| Compound | Symmetry | System | Method | Remark | Result | experiment |
|---|---|---|---|---|---|---|
| ordered TiSe0.5S0.5 | #26 | - | DFT (PBEsol) | - | density of states N(E) averaged over approximately E_F ± 0.2 eV 0.529 states/eV per atom | - |
| SnSi2 | #156 | - | PET-MAD-S 1.6 (machine-learned potential) | - | V/N 24.8 Å3/atom | - |
| CdGeFe2O5 | #11 | - | PBE+U | - | highest spin moment of any atom 3.760 μ_B | - |
| HfPtSn | #216 | - | PET-OMat-S (machine-learned potential) | without LO-TO splitting | top zone-centre optical mode 162 cm-1 | - |
| HfNbCSi | #160 | - | DFT (PBE) | - | calculated density 8.661 g/cc; mean nearest-neighbor separation 2.357 Å; cell length a 3.223 Å; c-axis length 19.92 Å; ⟨d⟩ from the Hf site to its 3 NNs 2.250 Å | - |
| Ni4AuCuSn2 | R-3m | +4.5% biaxial strain in the (0001) plane | DFT (PBE) | - | density of states N(E) averaged over approximately E_F ± 0.2 eV 0.633 states/eV per atom; strain energy 44.68 meV/atom; average in-plane stress (tensile positive) 10.21 GPa | - |
| NiCuAl2 | #10 | - | PET-OMat-S (machine-learned potential) | - | heat of formation -0.27 eV atom⁻¹ | - |
| AuCu7O4 | #10 | - | MACE-MPA-0+D3(BJ) (machine-learned potential) | doubtful: it relaxed to a cell whose proportions differ from the given one's by over 8% | V/N 13.2 Å3/atom | - |
| CsAu3Se2 | #164 | under biaxial strain of -2.25% in the (10-10) plane, other dimensions fixed | HSE06@PBE | - | calculated E_g (direct) 2.212 eV | - |
| K4ZnBi2 | #20 | - | DFT (r2SCAN) | - | V/N 41.0 Å3/atom | volume 40.82 Å³/atom (293 K, diffraction) |
| manganous sulfide (MnS) | #119 | -1% biaxial strain parallel to (001) | DFT (PBE) | - | highest spin moment of any atom 3.848 μ_B; strain energy 0.765 meV/atom; average in-plane stress (tensile positive) -0.624 GPa | unstrained MnS (α, Fm-3m): ordered moment 5 μB (for Mn, 4.2 K) |
| cubic Laves phase ZrW2 | - | - | DFT-LDA | - | V/N 17.7 Å3/atom | volume 18.40 Å³/atom (diffraction) |
| PtPdSi2 | #31 | - | r²SCAN+rVV10 | - | density of states N(E) averaged over approximately E_F ± 0.2 eV 0.215 states/eV per atom | - |
| Mn2SbPb | #187 | +2% biaxial strain parallel to (0001) | DFT (PBE) | - | net magnetization 1.64 μB per atom | - |
| V4Ni4PbSi3 | P-43m | - | DFT-LDA | - | net magnetization 0.30 μB per atom | - |
| As2SiO5 | #36 | - | PBE0@PBE | - | calculated E_gap 5.36 eV | - |
| ordered CdS0.5Se0.5 | #24 | -2% biaxial strain parallel to (001) | DFT (PBEsol) | - | V/N 26.1 Å3/atom | - |
| ordered Ga0.75Al0.25P0.5As0.5 | #25 | under uniaxial strain of -1% in the [001] direction | DFT (PBE) | - | cell length a 3.990 Å; lattice parameter b 3.991 Å; c-axis length 11.12 Å; calculated density 4.201 g/cc; mean nearest-neighbor separation 2.416 Å; shortest Al–neighbor distance in the first coordination shell 2.396 Å | - |
| LaZn | #221 | fixed YZn cell | SevenNet-0 (machine-learned potential) | - | longitudinal sound velocity v_l (polycrystalline) 3.674 km/s; polycrystalline transverse sound velocity 1.542 km/s; Debye temperature from elastic constants 182.7 K | - |
| SrPbTi2O6 | P4/mmm | +0.75% biaxial strain in the (001) plane | DFT (PBEsol) | - | calculated E_g (direct) 2.024 eV | - |
| B20 manganese silicide | - | under uniaxial strain of +0.8% in the [111] direction | DFT (PBEsol) | - | density of states N(E) averaged over approximately E_F ± 0.2 eV 0.673 states/eV per atom; degree of spin polarisation around E_F -39.71 %; highest spin moment of any atom 0.990 μ_B; strain energy 0.774 meV/atom; applied uniaxial stress (σ > 0 for tension) 2.974 GPa | unstrained MnSi (B20, P213): ordered moment 0.4 μB (for Mn, approximate, helical ordered state) |
| h-BN | P63/mmc | -0.75% biaxial strain in the (0001) plane | DFT (r2SCAN) | - | conduction-band effective mass 0.54 m₀ | - |
| gallium monoselenide (GaSe) | - | 2D form | DFT (r2SCAN) | - | VBM depth below vacuum 6.07 eV | - |
| Zr4Ti2NbMoSi8 | #8 | under uniaxial strain of -1.6% in the [010] direction | DFT (PBE) | - | V/N 16.2 Å3/atom | - |
| Ga2AlP3 | Cmc21 | Cmc21 order with 33% unlike pairs | DFT (PBE) | - | energy difference ΔE with respect to the Cmc21 arrangement having 44% dissimilar-atom pairs -0.413 meV/atom | - |
| MgNi2O4 | #70 | - | DFT (PBE) | not the ground state | V/N 10.2 Å3/atom | - |
| orthorhombic germanium(II) selenide | - | - | GW (G0W0@PBEsol) | - | calculated E_g (direct) 1.238 eV | smallest direct gap 1.21 eV (orthorhombic layered, 300 K, photoreflectance) |
| RbBiO2 | #166 | - | DFT (PBEsol) | - | B_0 74 GPa | - |
| Cd7S5Se2 | #160 | - | DFT (PBE) | doubtful: it includes the strain energy of another functional's geometry | heat of formation -0.62 eV atom⁻¹ | - |
| B1 lanthanum monoselenide | - | - | DFT-LDA | - | c44 12.78 GPa; Hill-averaged Poisson ratio 0.329; longitudinal sound velocity v_l (polycrystalline) 4.342 km/s; polycrystalline transverse sound velocity 2.192 km/s; Debye temperature from elastic constants 244.1 K | Debye temperature 231 K (NaCl type, calorimetric, from specific heat at helium temperatures) |
| PtSb2 | P-3m1 | - | DFT-LDA | - | lowest zone-centre optic mode frequency (negative when imaginary) 115.7 cm-1 | - |
| Ga2InNSb2 | #156 | - | r²SCAN+SOC | doubtful: it includes the strain energy of another functional's geometry | heat of formation 0.24 eV atom⁻¹ | - |